Computed values

At the DFT (r2SCAN) level, CaLa2S3F2 (P4/nmm) shows an atomic volume of 20.2 Å3/atom. At the DFT (r2SCAN) level, HP1-SiS2 (P21/c) shows an atomic volume of 24.4 Å3/atom. Experimentally, SiS2 (I-42d) has a volume of 21.34 Å³/atom (diffraction). At the r2SCAN+rVV10 level, Zn2GaSe3I (P1) shows an atomic volume of 25.6 Å3/atom. At the DFT (r2SCAN) level, LaMgSnF (P4/nmm) shows an atomic volume of 22.5 Å3/atom. At the DFT-LDA level, SmPd2Au3 (R3m) shows an atomic volume of 17.8 Å3/atom. According to DFT (r2SCAN), Ca2Ir3Si (R-3m) has an atomic volume of 17.2 Å3/atom. At the r2SCAN+rVV10 level, MgTaO2N (P21/m) shows an atomic volume of 11.3 Å3/atom. According to DFT (r2SCAN), GdPd3P (P4/nmm) has an atomic volume of 17.5 Å3/atom. According to r2SCAN+rVV10, RbYSe2 (R-3m) has an atomic volume of 30.2 Å3/atom. According to DFT (r2SCAN), Ce2Ni7RhP (Amm2) has an atomic volume of 14.2 Å3/atom. At the DFT (PBE) level, SrSi2 (P-3m1) shows an atomic volume of 23.6 Å3/atom. In the lab, SrSi2 (P4332) shows a volume of 23.26 Å³/atom (diffraction). According to r2SCAN+rVV10, PdHfS4 (P-3m1) has an atomic volume of 20.6 Å3/atom.